Compound; Space group; Case; Method; Result; measured
orthorhombic niobium chromium nitride (Nb3CrN4); Imm2; at a pressure of 6 GPa; DFT (PBEsol); "lattice parameter a 2.871 Å; cell length b 11.10 Å; c 4.943 Å; ρ 8.154 g cm⁻³; average nearest-neighbour interatomic distance 2.125 Å; distance from niobium to the closest atom in its first coordination shell 2.130 Å"; -
monoclinic iron cobalt boride (Fe3CoB4); Pm; -1% uniaxial strain parallel to [001]; r2SCAN meta-GGA; "lattice parameter a 3.995 Å; cell length b 2.948 Å; c 5.385 Å; ρ 7.061 g cm⁻³; average nearest-neighbour interatomic distance 1.955 Å; distance from iron to the closest atom in its first coordination shell 2.105 Å"; -
trigonal holmium oxysulfide; P-3m1; -; DFT (PBEsol); "lattice parameter a 3.745 Å; c 6.523 Å; ρ 8.254 g cm⁻³; average nearest-neighbour interatomic distance 2.358 Å"; a = 3.782, c = 6.58 Å (La2O3 type), density = 8.02 g/cm³ (X-ray)
tetragonal strontium aluminum niobate; P4/mmm; -; DFT (PBE); "lattice parameter a 3.960 Å; c 7.867 Å; ρ 5.265 g cm⁻³; average nearest-neighbour interatomic distance 2.102 Å"; -
wurtzite ZnS; P63mc; -; DFT (PBEsol); "lattice parameter a 3.784 Å; c 6.211 Å; ρ 4.203 g cm⁻³; average nearest-neighbour interatomic distance 2.320 Å"; a = 3.819, c = 6.246 Å (wurtzite), density = 4.09 g/cm³ (wurtzite 2H, X-ray density)
tetragonal Ir-Cu-Al compound IrCuAl2; P4/mmm; -; DFT (PBE); "lattice parameter a 2.997 Å; c 6.031 Å; ρ 9.496 g cm⁻³; average nearest-neighbour interatomic distance 2.595 Å; distance from iridium to the closest atom in its first coordination shell 2.612 Å; longest center-to-vertex distance in the Ir coordination polyhedron 2.612 Å"; -
orthorhombic Ca-Cd-Zn compound CaCdZn; Ima2; -3% (001) biaxial strain; DFT (PBE); "lattice parameter a 4.641 Å; cell length b 7.775 Å; c 7.715 Å; ρ 5.199 g cm⁻³; average nearest-neighbour interatomic distance 2.812 Å; distance from cadmium to the closest atom in its first coordination shell 2.705 Å"; -
tetragonal sodium mercury oxide (Na2HgO2); I4/mmm; -; DFT (PBE); "lattice parameter a 3.468 Å; c 13.51 Å; ρ 5.697 g cm⁻³; average nearest-neighbour interatomic distance 2.150 Å; distance from mercury to the closest atom in its first coordination shell 2.011 Å; longest center-to-vertex distance in the Hg coordination polyhedron 2.011 Å"; a = 3.42, c = 13.32 Å (diffraction)
trigonal ordered GaSe0.25S0.75; P3m1; -; PBE+D3(BJ); "lattice parameter a 3.649 Å; c 15.58 Å; ρ 4.196 g cm⁻³; average nearest-neighbour interatomic distance 2.387 Å; distance from selenium to the closest atom in its first coordination shell 2.447 Å; longest center-to-vertex distance in the Se coordination polyhedron 2.447 Å"; -
MgSn3Cd2O6; P4mm; at 4.5 GPa; PBE+D3(BJ); "lattice parameter a 3.945 Å; c 11.33 Å; ρ 6.604 g cm⁻³; average nearest-neighbour interatomic distance 2.168 Å; distance from tin to the closest atom in its first coordination shell 2.237 Å; longest center-to-vertex distance in the Sn coordination polyhedron 2.276 Å"; -
trigonal Ag-In compound AgIn; P3m1; -; r2SCAN meta-GGA; "lattice parameter a 3.216 Å; c 9.439 Å; ρ 8.748 g cm⁻³; average nearest-neighbour interatomic distance 2.905 Å; distance from indium to the closest atom in its first coordination shell 2.962 Å; longest center-to-vertex distance in the In coordination polyhedron 3.247 Å"; -
W3MoIr2Cu2; Pm; +1.5% biaxial strain in the (010) plane; r2SCAN meta-GGA; "lattice parameter a 5.435 Å; cell length b 4.404 Å; c 5.589 Å; ρ 16.37 g cm⁻³; average nearest-neighbour interatomic distance 2.680 Å; distance from copper to the closest atom in its first coordination shell 2.673 Å"; -